First-principles data

HfSiC2 in P63mc by r2SCAN+rVV10 => volume 13.0 Å³ per atom
YSc2InN4 in P2/m by DFT (PBE) => volume 12.7 Å³ per atom
ZrCuSiAs in P4/nmm by DFT (PBEsol) => volume 15.8 Å³ per atom
magnesium indium oxide in I4/mmm by r2SCAN meta-GGA => volume 11.5 Å³ per atom
CdZnAsCl in R3m, at 1 GPa by PET-MAD-S 1.6 (machine-learned potential) => volume 25.1 Å³ per atom
fluorite-type PtSn2 in Fm-3m by DFT (PBEsol) => volume 22.3 Å³ per atom [experiment: volume 22.25 Å³/atom (diffraction)]
SrPbH4 in P4/nmm by rev-vdW-DF2 => volume 14.8 Å³ per atom
TiSe in Pnma by PET-OMAD-S (machine-learned potential) => volume 16.8 Å³ per atom [experiment: volume 17.56 Å³/atom (diffraction)]
KLaTi2O6 in P4/mmm, +1.2% biaxial strain in the (001) plane by DFT (PBEsol) => volume 12.0 Å³ per atom
Ba2ZrTiO6 in Fm-3m, +1.5% uniaxial strain along [110] by DFT (PBE) => volume 14.1 Å³ per atom
TaW in R-3m by PET-MAD-S 1.6 (machine-learned potential) => volume 17.4 Å³ per atom
cubic cobalt monoxide in Fm-3m by rigid-ion Morse (force field) (remark: not the ground state) => volume 9.5 Å³ per atom [experiment: volume 9.65 Å³/atom (diffraction)]